MoBr3 in Pmmn by r2SCAN meta-GGA → unit-cell edge length a 6.196 angstrom, unit cell dimension b 11.849 angstrom, c lattice constant 6.840 angstrom; vs experiment: a = 6.077, b = 11.442, c = 6.605 Å (298 K, diffraction, on the paper's own axes)
Cs2PdSe8 in I41/acd by GGA-PBE → unit-cell edge length a 15.385 angstrom, c lattice constant 13.560 angstrom
AuSe in C2/m by r²SCANh → unit-cell edge length a 8.936 angstrom, unit cell dimension b 3.677 angstrom, c lattice constant 6.338 angstrom, beta 103.88 °; vs experiment: a = 8.355, b = 3.663, c = 6.262 Å (X-ray diffraction, on the paper's own axes)
Ti5Si3 in P63/mcm by HSE06 hybrid DFT → unit-cell edge length a 7.416 angstrom, c lattice constant 5.104 angstrom; vs experiment: a = 7.47, c = 5.16 Å (D8_8, Mn5Si3 type)
rocksalt LiBr in Fm-3m by HSE06 hybrid DFT → unit-cell edge length a 5.481 angstrom; vs experiment: a = 5.5 Å (rock-salt, powder X-ray diffraction)
zircon DyVO4 by GGA-PBEsol → unit-cell edge length a 7.108 angstrom, c lattice constant 6.229 angstrom; vs experiment: a = 7.12, c = 6.29 Å (powder XRD)
MnGeP2 in I-42d by r²SCAN+D4 → unit-cell edge length a 5.556 angstrom, c lattice constant 10.532 angstrom
Hg3AsS4Br in P63mc by r²SCAN-L → unit-cell edge length a 7.548 angstrom, c lattice constant 9.576 angstrom; vs experiment: a = 7.437, c = 9.347 Å (single crystal, 293 K, single-crystal X-ray diffraction)
Ti5Ge3 in P63/mcm by PBE0 → unit-cell edge length a 7.509 angstrom, c lattice constant 5.170 angstrom; vs experiment: a = 7.563, c = 5.228 Å (D8_8)
RbAuI3 in C2/m by r2SCAN meta-GGA → unit-cell edge length a 13.487 angstrom, unit cell dimension b 7.990 angstrom, c lattice constant 8.880 angstrom, beta 117.89 °; vs experiment: a = 13.447, b = 7.873, c = 8.767 Å (single crystal, 200 K, single-crystal X-ray diffraction, on the paper's own axes)
antifluorite Li2Te in Fm-3m by HSE06 hybrid DFT → unit-cell edge length a 6.482 angstrom; vs experiment: a = 6.5 Å (fluorite, X-ray diffraction)
kesterite Cu2ZnGeS4 by r²SCAN0 → unit-cell edge length a 5.329 angstrom, c lattice constant 10.484 angstrom; vs experiment: a = 5.342, c = 10.51 Å (X-ray diffraction)
Ni2SiO4 in Fd-3m by LAK → unit-cell edge length a 8.111 angstrom; vs experiment: a = 8.045 Å (293 K, diffraction)
KB3O5 in P21/c by r²SCAN+rVV10 → unit-cell edge length a 9.187 angstrom, unit cell dimension b 6.615 angstrom, c lattice constant 21.006 angstrom, beta 94.72 °
BiCu3S3 in P212121 by rev-vdW-DF2 → unit-cell edge length a 6.640 angstrom, unit cell dimension b 7.469 angstrom, c lattice constant 10.619 angstrom; vs experiment: a = 6.706 Å (300 K, powder XRD, on the paper's own axes)
CdI2-type CoBr2 by HSEsol → unit-cell edge length a 3.712 angstrom, c lattice constant 6.410 angstrom; vs experiment: a = 3.728 Å (CdI2 type)